Calculated properties

r2SCAN gives YAl2Si2 in P-3m1 a mean atomic volume of 20.0 Å³/atom. In the lab, it shows a volume of 20.06 Å³/atom (diffraction).